Calculated properties

tetragonal Ni2AgZn [P4/mmm, no. 123], at a pressure of 6 GPa by DFT-r2SCAN -> density of states N(E) averaged over approximately EF ± 0.2 eV 0.366 states/eV per atom, mean Fermi velocity ⟨vF⟩ 5.255 10⁵ m/s
trigonal Mg2ZnO3 [P3m1, no. 156] by N12-SX -> theoretical VBM–CBM gap 3.89 eV
orthorhombic tin monotelluride [Pnma, no. 62], at a pressure of 1 GPa by rev-vdW-DF2 -> mean atomic volume 30.8 A^3/atom [measured: SnTe (Fm-3m) at ambient pressure: volume 31.11 Å³/atom (diffraction)]
YCo4Ga [F-43m], -1% uniaxial strain along [001] by DFT-r2SCAN -> density of states N(E) averaged over approximately EF ± 0.2 eV 1.035 states/eV per atom, spin polarization P close to the Fermi level -47.15 %, maximum local spin moment 1.826 μ_B, E(ε) − E(0) -0.860 meV per atom, uniaxial tensile stress (negative in compression) 1.310 GPa [measured: unstrained YCo4Ga (alloy, P6/mmm): ordered moment 1 μB (for Co, 293 K, neutron powder diffraction)]
trigonal BaRh2O6 [P-31m, no. 162] by MACE-MPA-0 (machine-learned potential) -> enthalpy of formation -1.34 eV/atom
rhombohedral ordered Cs0.5K0.5H [R3m, no. 160] by DFT (LDA) -> theoretical minimum vertical band gap 2.279 eV
1T-platinum(IV) sulfide [P-3m1, no. 164] by SCAN+rVV10 -> mean atomic volume 18.9 A^3/atom [measured: volume 18.26 Å³/atom (diffraction)]
tetragonal CrZnAl2 [I-4m2, no. 119] by DFT-PBEsol -> Debye temperature from elastic constants 571.6 K
monoclinic Mg2CoZn2In [C2/m, no. 12] by DFT-r2SCAN -> theoretical VBM–CBM gap 0.00 eV
monoclinic Mg4Zn2S4TeSe [Cm, no. 8], [001], [010] shear strain component = +4.5% by DFT-PBEsol -> minimum optical phonon frequency ω_min at the Γ point (imaginary modes negative) 56.65 cm-1
tetragonal WAl [P4/nmm, no. 129] by DFT-PBEsol -> K0 196 GPa
tetragonal WPtCu [P4/nmm, no. 129], -2% (110) biaxial strain by MACE-MPA-0 (machine-learned potential) -> E(ε) − E(0) 9.158 meV per atom, mean biaxial stress (tension positive) -5.101 GPa